First-principles data

At the DFT (LDA) level, Sn₃Ba in P6₃/mmc (compare: mixture) shows a volume in LDA of 29.43 Å³ per atom and a formation energy in LDA of -0.542 eV per atom. When Sn3Ba (P63/mmc) is measured, the volume is 30.93 Å³/atom (120 K, diffraction) and the formation enthalpy is -46.5 kcal/mol (298 K).
According to DFT (r2SCAN), SrNa₃B₅O₁₀ in P1̄ has an electronic permittivity of 2.44.
According to DFT (r2SCAN), InMg₂N in P6₃/mmc has a phonon-limited resistivity at 300 K of 41.6 μΩ cm.
According to DFT (r2SCAN), ThMg2 in P63/mmc has a width of the hyperbolic range of photon energy of 0.00 eV, a chroma C* of 1, a lightness L* of 89, a redness a* of -1, a yellowness b* of -1 and a least plasma energy over polarisations of 2.62 eV.
According to hybrid DFT (HSE06), Li₃La₇B₈O₂₄ in P1 has a calculated band gap of 6.46 eV.
At the DFT (r2SCAN) level, AlIr₂Mg in Fm3̄m shows a density of 12.98 g/cm³, an energy above competing phases of -13 meV/atom and a states at Fermi level of 0.23 per eV per atom.
According to DFT (r2SCAN), Be₇Os₂LiSi₂ in Cm has a formation energy of -0.27 eV per atom.
At the hybrid DFT (HSE06) level, BaSrPb in Pnma shows a volume of 42.6 Å³ per atom.
According to hybrid DFT (HSE06), Hg(SCN)2 in C2/m has a calculated least direct gap of 3.63 eV.
At the r2SCAN, for the best-conducting or the mean polarisation level, ZnPtSr in Pnma shows an energy of the lowest plasmon for the best-conducting or the mean polarisation of 6.85 eV.
According to Boltzmann equation in r2SCAN+rVV10, LiScTe2 in P-3m1 has a mean lattice thermal conductivity in r2SCAN with dispersion forces at 300 K of 2.70 W/(m K).
According to DFT (r2SCAN), CeGaSbO6 in P312 has a density of 6.31 g/cm³, an energy above competing phases of 46 meV/atom and a cohesive energy of 5.33 eV/atom.